At the r²SCAN level, NaH3N3C3O3Cl [R3m, No. 160] shows a crystallographic density Dx of 1.651 g/cc, a nearest-neighbor distance averaged over all atoms of 1.283 Å, a cell parameter a of 8.060 Å, a c of 10.05 Å and an average distance from the Na site to its 3 nearest neighbors of 2.203 Å. At the HSE06 level, Ti6Mn3TlCd2 [Cmmm] (remark: without LO-TO splitting) shows a highest phonon wavenumber at q = 0 (without LO–TO splitting) of 317 1/cm. At the AM05 level, BaSe2 [I4/mmm, No. 139] (remark: doubtful: it relaxed to a cell whose proportions differ from the given one's by over 8%) shows a theoretical minimum direct energy gap of 1.365 eV. At the r²SCAN level, BaBrLuO6 [P312, No. 149] (at a pressure of 6 GPa) (remark: without LO-TO splitting) shows a highest phonon wavenumber at q = 0 (without LO–TO splitting) of 668 1/cm. At the PET-MAD-S 1.6 (machine-learned potential) level, Cl6Cs2RbRh [Fm-3m, No. 225] shows a minimum optical phonon frequency ω_min at the Γ point (imaginary modes negative) of 10.29 1/cm. When unstrained CdO (Fm-3m) is measured, the optical gap is 2.3 eV. According to BLYP, rock-salt CdO (biaxially strained by +1.2% in the (001) plane) has a theoretical VBM–CBM gap of 0.0 eV. At the PBEsol level, AuGeP2 [I-42d, No. 122] shows a theoretical VBM–CBM gap of 0.0 eV. At the SG4 level, AsC2SnZr4 [P-6m2, No. 187] (remark: doubtful: the average over energy may be far from the value at the Fermi level itself, and can even change the other way) shows an electronic DOS in a window of about ±0.2 eV centered on the Fermi energy of 0.290 states/eV per atom. According to PBEsol, LaBiRuAlO6 [R3] (at 3 GPa) has an electronic DOS in a window of about ±0.2 eV centered on the Fermi energy of 0.438 states/eV per atom, a spin polarisation in the vicinity of the Fermi level of -82.98 % and a maximum atom-resolved spin moment of 0.603 μ_B. According to LDA, CoFeSi2Sn2 [C2, No. 5] has a theoretical VBM–CBM gap of 0.0 eV. In experiments on unstrained Pt3V (Pm-3m), the volume is 14.59 Å³/atom (diffraction). At the PBEsol level, L12 Pt3V (uniaxial strain ε = +1.5% along [001]) shows a cell volume per atom of 15 Å^3/atom. At the PBEsol level, ordered BaGa0.5Al3.5 [P-4m2, No. 115] shows a minimum optical phonon frequency ω_min at the Γ point (imaginary modes negative) of 48.49 1/cm, a phonon resistivity ρph perpendicular to c at T = 300 K of 19.96 μΩ cm, a ρc (phonon-limited, 300 K) of 69.19 μΩ cm, a λ of 0.278 and a mean free path le of conduction electrons at 300 K of 11.08 nm.